Simulation summary

TiPtSi (P63mc, no. 186)
functional: DFT-PBEsol
frequency of the lowest Γ-point optical mode (negative values denote imaginary frequencies): 96.19 1/cm

Cd3Zn3S4Se2 (C2/m, no. 12)
functional: DFT (r2SCAN)
enthalpy of formation: -0.64 eV atom⁻¹

Cs2ReF6 (P-3m1, no. 164)
functional: DFT (r2SCAN)
magnetization M: 0.33 μB/atom

IrSi (P21/c, no. 14), under biaxial strain of +1.2% in the (001) plane
functional: r2SCAN+SOC
density of states within about 0.2 eV of the Fermi energy: 0.084 states/eV per atom

Ba5As3 (P63/mcm), +1.5% biaxial strain in the (0001) plane
functional: DFT-PBEsol
density of states within about 0.4 eV of the Fermi energy: 0.493 states/eV per atom
strain energy: 3.704 meV/atom
avg. in-plane stress (+ = tension): 1.061 GPa

ordered K0.6Na0.4Br (I4/mmm, no. 139), in the K3In2Br5 lattice
functional: HSEsol
computed min. direct gap: 4.909 eV

4Ha-NbSe2
functional: rev-vdW-DF2
volume: 21.6 Å³ per atom
observed: volume 22.24 Å³/atom (diffraction)

SrCrO2 (P4/mmm, no. 123), under biaxial strain of +1% in the (100) plane
functional: PBEsol+DMFT
largest long-lived d-shell local moment in the paramagnetic state: 3.824 μ_B
maximum instantaneous local moment of a d shell: 3.897 μ_B

Hf2Ti3CN4 (I4mm, no. 107)
functional: DFT-PBEsol
density of states within about 0.2 eV of the Fermi energy: 0.360 states/eV per atom

Mg2Hf2Sc (I4/mmm, no. 139)
functional: hybrid DFT (HSE06)
remark: doubtful: it includes the strain energy of another functional's geometry
enthalpy of formation: 0.08 eV atom⁻¹

TlInCdGeS4 (I222, no. 23)
functional: DFT (LDA)
orientationally averaged effective hole mass (harmonic average): 0.670 m₀

LaPtGe2Si (I4mm)
functional: r2SCAN+SOC
enthalpy of formation: -0.81 eV atom⁻¹

CaZnBiSb (I4/mmm), +1% biaxial strain in the (100) plane, other dimensions held
functional: DFT-PBEsol
density of states within about 0.2 eV of the Fermi energy: 0.221 states/eV per atom
strain energy: 1.362 meV/atom
avg. in-plane stress (+ = tension): 0.837 GPa

Ba5Mn5O13 (P4/m, no. 83), in the Sr5Mn5O13 lattice
functional: hybrid DFT (HSE06)
remark: doubtful
computed bandgap energy: 0.52 eV

ErLi2Au3 (P4/mmm)
functional: DFT-PBEsol
remark: not the ground state; doubtful: the run may have ended in a false, metastable or unconverged electronic or spin state
density of states within about 0.2 eV of the Fermi energy: 1.617 states/eV per atom
spin polarization near the Fermi level: -80.64 %

K2LiAg3V2O8 (P-4, no. 81), under biaxial strain of +2% in the (001) plane, other dimensions fixed
functional: DFT-PBEsol
orientationally averaged effective hole mass (harmonic average): 1.571 m₀
strain energy: 4.870 meV/atom
avg. in-plane stress (+ = tension): 2.901 GPa

SnPb2S3 (P-3m1, no. 164)
functional: DFT (r2SCAN)
bulk modulus B0: 58 GPa

Zr2MnCu (Immm, no. 71)
functional: WC
remark: doubtful: it includes the strain energy of another functional's geometry
E − E(P4/mmm order, 33% unlike pairs): 21.70 meV/atom

TiTaCr (Imma, no. 74)
functional: MACE-MPA-0 (machine-learned potential)
volume: 15.4 Å³ per atom

PdPt2AsTe (P21/m)
functional: DFT (LDA)
density of states within about 0.2 eV of the Fermi energy: 0.491 states/eV per atom

HgCd7S6Se2 (P3m1)
functional: DFT-PBEsol
computed min. direct gap: 0.462 eV

wurtzite MgTe (P63mc, no. 186)
functional: DFT (r2SCAN)
volume: 33.7 Å³ per atom
observed: volume 33.00 Å³/atom (diffraction)

FePtP6 (C2/m, no. 12)
functional: PET-OMat-S (machine-learned potential)
remark: without LO-TO splitting
highest Γ-point phonon frequency: 456 1/cm

MnFe (P4/mmm, no. 123)
functional: PET-OMat-S (machine-learned potential)
volume: 11.1 Å³ per atom